We ran r2SCAN meta-GGA on LaPdIn5 in P4/mmm and found that its r2SCAN electron-phonon resistivity at room temperature in the lowest-resistivity direction, including any SOC correction is 15.63 μΩ-cm.

We ran r2SCAN+D4 on Ga<sub>4</sub>TeSe<sub>3</sub> in P6<sub>3</sub>mc and found that its atomic volume is 26.1 Å3/atom.

We ran a photodiode's simulation (drift-diffusion, with HSE06's gap and AMSET on r2SCAN's bands) on TmAgSe<sub>2</sub> (thulium silver selenide) in P2<sub>1</sub>2<sub>1</sub>2<sub>1</sub> and found that its photodiode 3 dB bandwidth is 1.18 GHz, its η × f<sub>3dB</sub> is 1.18 GHz, its saturation photocurrent per unit area is 87.1 A/cm² and its quantum efficiency under 193 nm illumination is 100 %.

When Co<sub>3</sub>H (cobalt hydride) in P6<sub>3</sub>/mmc is calculated with r2SCAN+DMFT at 600 K with a fixed double counting, paramagnetic, from the conductivity under 0.5 eV, the plasma energy from the DMFT conductivity integrated up to 0.5 eV is 5.71 eV.

We ran r2SCAN+U on Ni5ZrO4(BO3)2 in Pnma and found that its formation energy is -2.07 eV/atom.

When hafnium germanate (HfGeO<sub>4</sub>) in I4<sub>1</sub>/a is calculated with AMSET (on r2SCAN's bands), the μ<sub>e</sub> in the photodiode is 37.5 cm²/(V s) and the hole mobility in the photodiode is 7.6 cm²/(V s).

We ran r2SCAN meta-GGA on CsAg<sub>3</sub>Te<sub>3</sub> (cesium silver telluride) in Pm-3n and found that its magnetic moment per atom is 0.00 μ_B/atom.

We ran the Boltzmann equation for a metal (r2SCAN, scaled by Ziman's formula, with PBEsol's spin-orbit correction) on HfNi2B2 in I4/mmm and found that its Ziman resistivity ρ<sub>e</sub>-ph at T = 77 K (r²SCAN plus SOC correction, if any) is 1.25 μΩ-cm.

When SrPb<sub>3</sub>S<sub>4</sub> (strontium lead sulfide) in R-3m is calculated with r2SCAN meta-GGA, the crystal density is 6.44 g/cc, the energy relative to competing phases is 13 meV/atom and the cohesive energy (E<sub>coh</sub>) is 3.87 eV/atom.

Measurements on LiNb3O8 (P21/c) find a band gap of 3.89 eV (powder, optical absorption edge). When lithium triniobate (LiNb<sub>3</sub>O<sub>8</sub>) in P2<sub>1</sub>/c is calculated with DD-r2SCANH with spin-orbit coupling, the calculated band gap E<sub>g</sub> is 5.22 eV.

When NaDyO<sub>2</sub> (sodium dysprosium oxide) in C2/c is calculated with r2SCAN meta-GGA, the maximum directional lattice thermal conductivity at room temperature from the Boltzmann transport equation with r2SCAN is 5.93 W/(m·K).

We ran HSEsol on copper aluminium ditelluride (CuAlTe<sub>2</sub>) in I-42d and found that its formation energy is -0.49 eV/atom.

When a (11-1) slab of Mo<sub>6</sub>Fe<sub>11</sub>C<sub>5</sub> (molybdenum iron carbide) in C2/m is calculated with r2SCAN meta-GGA, the surface energy is 2.72 J/m².

When PdZn<sub>3</sub> intermetallic in I4/mmm is calculated with r2SCAN meta-GGA, the formation energy is -0.38 eV/atom.

When Y<sub>3</sub>GaTe<sub>2</sub> (yttrium gallium telluride) in Immm is calculated with r2SCAN meta-GGA, the incompressibility is 60 GPa.

When Sr<sub>3</sub>Nb<sub>2</sub>O<sub>8</sub> (strontium niobium oxide) in R-3m is calculated with r2SCAN meta-GGA, the magnetic moment per atom is 0.00 μ_B/atom.